Calculated properties

Within HSEsol, AsNb6Sn2 (P-62m) is found to have a volume of 18.0 Å³/atom.
BaCaCu8P4 (C2/m) (+0.75% equibiaxial strain in (100)) was studied in GGA-PBEsol, where its volume equals 15.9 Å³/atom.
Within GGA-PBEsol, In4NiPd5 (C2/m) is found to have a volume of 18.2 Å³/atom.
Ni2Pt5 (I4/mmm) (+1.5% [110] uniaxial strain) was studied in MEAM (force field), where its volume equals 13.9 Å³/atom.
BiCoTi3 (P21/m) was studied in HSE, where its volume equals 18.1 Å³/atom.
BaPb4S5 (Immm) was studied in r²SCAN, where its volume equals 27.9 Å³/atom.
spinel titanium disulphide (-2% equibiaxial strain in (110)) was studied in PET-OMAD-S+D3(BJ) (machine-learned potential), where its volume equals 16.9 Å³/atom. As measured, unstrained TiS2 (C2/m) has a volume of 39.12 Å³/atom (diffraction).
Within PET-OMAD-S (machine-learned potential), InAl7N2P6 (Pmm2) is found to have a volume of 18.0 Å³/atom.
Within BEEF-vdW, Se3Ta4TeZr4 (I4mm) is found to have a volume of 21.9 Å³/atom.
Within PET-OMat-S (machine-learned potential), GeHf2Pt (P21/m) (+0.5% equibiaxial strain in (001)) is found to have a volume of 19.1 Å³/atom.
orthorhombic neptunium was studied in BEEF-vdW, where its volume equals 18.6 Å³/atom. Experiment gives Np (Pnma) a volume of 19.22 Å³/atom (diffraction).
Within HSE, BaSr2Zn4 (Immm) is found to have a volume of 31.4 Å³/atom.
C6FI2N3O6 (C2) (+1% [001] uniaxial strain) was studied in rVV10, where its volume equals 15.9 Å³/atom.
Al4Cu2NiRh (Immm) was studied in r²SCAN, where its volume equals 12.7 Å³/atom.
Br6CaRbSb (P-31m) was studied in GGA-PBEsol, where its volume equals 37.1 Å³/atom.
Within PET-MAD-S 1.6+D3(BJ) (machine-learned potential), AuGaS2 (I-42d) is found to have a volume of 20.8 Å³/atom.